First-principles data

- PbLu₁₅W₇TcO₄₈ (space group P1): r2SCANh (remark: the magnetic order is undecided) largest atom-resolved magnetic moment 0.98 μ_B, magnetization 0.03 T
- CsTa8Si8N20 (space group P-6m2): r2SCAN+rVV10 (remark: the magnetic order is undecided) largest atom-resolved magnetic moment 0.06 μ_B, magnetization 0.04 T, absolute spin polarisation at the Fermi level 63 %
- CoPt (space group P4/nmm): r2SCAN largest atom-resolved magnetic moment 2.13 μ_B, magnetization 1.02 T, absolute spin polarisation at the Fermi level 63 %, lowest energy among non-FM spin configurations, referenced to FM 18.8 meV per magnetic atom [measured: CoPt (L1_0, P4/mmm): saturation magnetisation = 1.01 T; CoPt (P4/mmm): ordered moment = 1.7 μB (for Co, on a powder)]
- Mn₂Co₃Sb₄ (space group P4₂/m): r2SCAN largest atom-resolved magnetic moment 3.68 μ_B, magnetization 0.75 T, absolute spin polarisation at the Fermi level 25 %, lowest energy among non-FM spin configurations, referenced to FM 38 meV per magnetic atom